Computed values

Formula & Space group & System & experiment & Method & Remark & Calculated band gap [eV] \\
\hline
CsRbCu2O4 & Amm2 & (010) surface, 10.2 Å film & - & GGA-PBEsol & doubtful & 0.48 \\
Al2PAs & R3m, rhombohedral & (11-20) surface plane, t_film = 11.8 Å & - & HSE06@PBE & - & 1.75 \\
Ta2NbC3 & P-3m1 & (10-10) surface, 8.2 Å film & - & GGA-PBE & - & 0.00 \\
Sr2TiSnO6 & I4/m, tetragonal & - & - & GGA-PBEsol & - & 3.08 \\
TiSiGe & C2/m, monoclinic & (100) surface plane, t_film = 6.9 Å & - & GGA-PBEsol & - & 0.00 \\
ferroelectric LiTaO3 & - & (11-20) surface plane, t_film = 7.7 Å & bulk LiTaO3 (near-stoichiometric ferroelectric LiTaO3, R3c): optical gap 4.7 eV (UV-visible-NIR absorption) & GGA-PBE & - & 2.95 \\
NbSn2S4Se2 & Cm, monoclinic & freestanding sheet, N = 2 layers & - & r²SCAN & - & 0.00 \\
chalcopyrite AgGaS2 & - & (110) surface plane, t_film = 8.0 Å & bulk AgGaS2 (I-42d): band gap 2.73 eV & DFT-LDA & - & 1.55 \\
SrTiO3 & R3m, rhombohedral & - & SrTiO3 (cubic perovskite, Pm-3m): band gap 3.2 eV & GGA-PBEsol & - & 1.89 \\
vacancy-ordered double perovskite K2PtBr6 & - & - & - & HSE06@PBE & - & 2.13 \\
As4Se3S3 & - & freestanding sheet & - & HSE & - & 2.87 \\
Cd4STe3 & Pmm2, orthorhombic & - & - & DFT-LDA & - & 0.41 \\